Calculated properties

[AM05] Zn5S2Se2Te (I-4m2), (100) surface, 8.1 Å film: surface energy per unit area = 0.39 J m-2
[rVV10] In2SeS (P63mc, #186), free-standing 2D crystal, 3L: hole effective mass (harmonic mean over directions) = 1.972 mₑ
[DFT (PBEsol)] beta-Zr2N2S, point defect N_S (q = 0), 30-site supercell: average outward movement of the atoms coordinating the defect site = -0.071 Å, maximum displacement of a host atom from its unrelaxed position = 0.131 Å
[PBEsol+U] ilmenite NiTiO3 (R-3), (0001) surface, 9.2 Å film: net magnetic moment μ = 0.40 Bohr magnetons per atom
[DFT (PBEsol)] Cs2GeCl6 (Fm-3m), neutral Cs interstitial, 36-atom cell, from the pure elements: energy of formation = -0.18 eV
[DFT (PBEsol)] MgAg2SiS4 (I-4), neutral Si interstitial, 32-atom cell, from the pure elements: energy of formation = 2.46 eV
[GFN1-xTB (tight binding)] SiGe7 (Amm2), B substituting for Ge (site 2 of 5), 1 in 28: computed HOMO-LUMO gap = 0.000 eV
[DFT (PBEsol)] Sn3ZrS8 (R-3m, #166) (remark: doubtful): direction-averaged optical dielectric constant = 8.859, n_avg (long-wavelength limit, mean over directions) = 2.976
[DFT (PBEsol)] GeSiN2O (P21, #4), (001) slab, 19.3 Å thin film: computed E_gap = 2.80 eV
[DFT (r2SCAN)] KSrNbPO6 (F-43m), neutral Sr-on-K antisite, 40-atom cell, from the pure elements: energy of formation = -1.42 eV
[PET-OMat-S (machine-learned potential)] FeLiP (P4/nmm, #129), (100) slab, 7.3 Å thin film: surface energy per unit area = 1.52 J m-2
[DFT (PBEsol)] Zn2CdMgO4 (Amm2, #38), (010) slab, 11.8 Å thin film: work function φ = 5.49 eV
[DFT (r2SCAN)] NaYbS2 (R-3m): cell volume per atom = 21.6 Å3/atom; vs measured: volume = 21.68 Å³/atom (293 K, diffraction)
[PET-OMAD-S (machine-learned potential)] MoWN2 (Pnnm, #58): G_H = 208.1 GPa, Young's modulus (Voigt–Reuss–Hill average) = 523.5 GPa
[DFT (PBEsol)] PdCdLi2 (Fm-3m, #225), point defect Sb_Pd, substituted fraction x = 1/8: substitution energy E_sub = -0.19 eV
[PET-MAD-S 1.6 (machine-learned potential)] matlockite (PbFCl): cell volume per atom = 20.5 Å3/atom; vs measured: volume = 20.40 Å³/atom (diffraction)
[r2SCAN+D3(BJ)] Al3In2As2Sb3 (Cm, #8), point defect V_Al (q = 0) (site 1 of 3), 30-atom supercell, elemental reference states (remark: doubtful: it includes the strain energy of another functional's geometry): energy of formation = 3.29 eV
[DFT (PBE)] SnZr2HfO8 (P-42m, #111): G_H = 44.34 GPa, Young's modulus (Voigt–Reuss–Hill average) = 124.3 GPa, C11 = 307.0 GPa, C12 = 150.2 GPa, C13 = 167.0 GPa, C33 = 320.7 GPa
[DFT (PBEsol)] FeSi, film with its surfaces parallel to the (001) planes, slab thickness of about 9 Å (remark: doubtful): work function φ = 4.64 eV
[DFT (PBE)] AlIn2Sb3 (P3m1, #156), point defect Ga_Al, substituted fraction x = 1/4: substitution energy E_sub = 0.03 eV
[HSE06@PBE] Hf2SSe3 (Pm, #6), free-standing 2D crystal, 3L: conduction band minimum below the vacuum level = 4.77 eV
[DFT (PBEsol)] TiSi (Cmmm, #65), (010) slab, 16.7 Å thin film: computed E_gap = 0.00 eV; vs measured: bulk TiSi (Pnma): band gap = 0 eV (metallic, no gap)
[vdW-DF-C09] Pb3GeSi3C5 (P3m1, #156), point defect Sb_Pb (site 1 of 3), substituted fraction x = 1/9 (remark: doubtful: it includes the strain energy of another functional's geometry): substitution energy E_sub = -0.30 eV
[DFT (PBE)] α-cristobalite SiO2, (001) slab, 7.1 Å thin film: conduction band minimum below the vacuum level = 4.50 eV; vs measured: SiO2 (amorphous): electron affinity = 0.9 eV (300 K, approximate)
[hybrid DFT (HSE06)] Al2SeS, point defect Br_Se in a sheet, substituted fraction x = 1/9 (remark: doubtful): conduction band minimum below the vacuum level = 3.78 eV
[PBE+D3(BJ)] Mo2Se3Te (P3m1), As substituting for Te, 1 in 4: unit-cell edge length a = 3.314 Å, lattice parameter c = 12.87 Å, mean dopant–neighbour distance over the 3 closest atoms = 2.568 Å, change in average atomic volume = -1.718 %
[DFT (r2SCAN)] MoNbN2 (Pmm2, #25): density of states within about 0.4 eV of the Fermi energy = 0.388 states/eV per atom
[DFT (PBEsol)] Mo3Sb7 (Im-3m): unit-cell edge length a = 9.540 Å; vs measured: a = 9.591 Å (Ir3Ge7 type)
[BLYP] NiMoSi (F-43m, #216), (110) slab, 3.9 Å thin film: computed E_gap = 0.00 eV
[DFT (PBEsol)] rock-salt LiI: total (electronic + ionic) dielectric constant = 14.1; vs measured: static permittivity = 16.85
[DFT (PBEsol)] Cu3Co (Pm-3m, #221): net magnetic moment μ = 0.30 Bohr magnetons per atom
[DFT (PBEsol)] L10 FeNi (P4/mmm, #123), (101) slab, 12.1 Å thin film: density of states within about 0.2 eV of the Fermi energy = 0.811 states/eV per atom, spin polarisation of the electronic states near the Fermi level = -51.02 %, largest single-site spin moment (m_max) = 2.753 μ_B